| Compound | Symmetry | Case | Theory | Volume [Å^3/atom] | expt. |
|---|---|---|---|---|---|
| Sn2AgNi3Sb | Cm, No. 8 | at p = 8 GPa | WC | 16.2 | - |
| Bi4Cd5Sr | P-3m1, No. 164 | [11-20] axis strained uniaxially by -0.5% | PBEsol | 30.0 | - |
| GaPd2 | C2/m, No. 12 | - | PET-OMat-S (machine-learned potential) | 15.2 | GaPd2 (Pnma): volume = 14.43 Å³/atom (295 K, diffraction) |
| GaZnPdPt | P4mm, No. 99 | - | vdW-DF2 | 16.5 | - |
| Ti6VAl5 | P2/m | - | PBEsol | 15.6 | - |
| CuSc5Se6S2 | R3m, No. 160 | - | HSE06 | 23.6 | - |
| Ni2PdCoSi4 | Pm, No. 6 | - | PET-MAD-S 1.6 (machine-learned potential) | 12.5 | - |
| CoNa2S2 | Ibam, No. 72 | - | PBEsol | 19.2 | - |
| HfAc2N2Te2 | I4/mmm, No. 139 | - | revTPSS | 23.5 | - |
| VGaF3 | Pm-3m | +2% biaxial strain in the (001) plane | r2SCAN0 | 14.4 | - |
| C4H7I2NS2 | Cc, No. 9 | - | rVV10 | 14.8 | volume = 15.58 Å³/atom (293 K, diffraction) |
| L12 Pd3Fe | Pm-3m, No. 221 | at p = 5 GPa | HSEsol | 13.7 | - |